[GGA-PBE] rhombohedral magnesium vanadium boride (Mg2VB6) [R-3m, No. 166]: volume per atom = 9.0 Å³/atom
[r2SCAN+D4] triclinic (PHICl)(PHI2) [P1, No. 1]: volume per atom = 27.9 Å³/atom
[HSE] Hg2TeI2 [Cc]: volume per atom = 41.2 Å³/atom
[r²SCAN] tetragonal RbAl2PS6 [I422, No. 97]: volume per atom = 29.3 Å³/atom
[r²SCAN] CaNiIn3 [Pnma]: volume per atom = 22.2 Å³/atom
[r2SCANh] Li5SbSe4 [Immm]: volume per atom = 21.2 Å³/atom
[r²SCAN] orthorhombic TiAl (titanium aluminide) [Pmma, No. 51]: volume per atom = 16.1 Å³/atom
[r2SCAN+U] monoclinic iron fluoride (Fe2F5) [C2, No. 5]: volume per atom = 13.0 Å³/atom
[GGA-PBEsol] rhombohedral iron gallium fluoride (Fe3GaF12) [R-3c, No. 167]: volume per atom = 12.8 Å³/atom
[r²SCAN] double perovskite Sr2MgTeO6 [I4/m, No. 87]: volume per atom = 12.4 Å³/atom
[r²SCAN] monoclinic strontium lutetium oxide (Sr2Lu6O11) [C2/m, No. 12]: volume per atom = 14.2 Å³/atom
[r²SCAN] monoclinic K2TiSiO5 [C2/m, No. 12]: volume per atom = 18.2 Å³/atom
[r2SCAN+rVV10] rhombohedral lithium zinc indium germanide (Li3ZnInGe2) [R3m, No. 160]: volume per atom = 18.0 Å³/atom
[GGA-PBE] inverse Heusler Mn2CoGa [F-43m, No. 216]: volume per atom = 12.0 Å³/atom
[r²SCAN] monoclinic magnesium manganese chromium oxide (Mg2Mn3CrO8) [C2/m, No. 12]: volume per atom = 10.6 Å³/atom
[r²SCAN] orthorhombic TlPbI3 (thallium lead iodide) [Cmcm, No. 63]: volume per atom = 42.2 Å³/atom [experiment: volume = 40.81 Å³/atom (diffraction)]
[GGA-PBE] monoclinic iron hafnium tantalum oxide (Fe2Hf3Ta2O13) [Cm, No. 8]: volume per atom = 13.6 Å³/atom
[r2SCAN+rVV10] triclinic CdCr(BF4)2 [P-1, No. 2]: volume per atom = 14.3 Å³/atom
[r2SCAN+U+rVV10] AgMnF4 [C2/m]: volume per atom = 14.0 Å³/atom
[r2SCAN+rVV10] Fe(OH)Cl2·H2O [P1]: volume per atom = 12.5 Å³/atom
[r²SCAN] tetragonal strontium niobium oxide (Sr2NbO4) [I4/mmm, No. 139]: volume per atom = 14.6 Å³/atom
[HSE] Cs2PbSnI6 [P-3m1]: volume per atom = 50.2 Å³/atom
[r2SCAN+U] tetragonal rubidium barium chromium fluoride (RbBa2Cr2F11) [I4/mmm, No. 139]: volume per atom = 16.8 Å³/atom
[GGA-PBE] orthorhombic potassium thioantimonate: volume per atom = 30.8 Å³/atom [experiment: volume = 29.12 Å³/atom (diffraction)]
[r²SCAN] tetragonal lanthanum manganese tantalum oxide (LaMn2TaO6) [P42/n, No. 86]: volume per atom = 12.3 Å³/atom
[GGA-PBE] monoclinic ordered BeGe0.6Si0.4N2 [Pm, No. 6]: volume per atom = 9.0 Å³/atom
[GGA-PBE] hexagonal strontium copper silicide (SrCuSi) [P63/mmc, No. 194]: volume per atom = 22.9 Å³/atom
[r2SCAN+rVV10] K3NaW2Tc2O12 [R-3m]: volume per atom = 11.9 Å³/atom
[r2SCAN+rVV10] rhombohedral Ca2Zn2P2Te [R3m, No. 160]: volume per atom = 23.4 Å³/atom
[r²SCAN] rhombohedral cesium zirconium molybdenum oxide (Cs2ZrMo3O12) [R32, No. 155]: volume per atom = 16.2 Å³/atom
[r²SCAN] tetragonal barium lanthanum bismuth telluride (BaLa4Bi4Te) [I4/mmm, No. 139]: volume per atom = 38.2 Å³/atom
[r2SCAN+U] monoclinic cesium cobalt oxide (Cs6Co4O11) [C2/m, No. 12]: volume per atom = 22.6 Å³/atom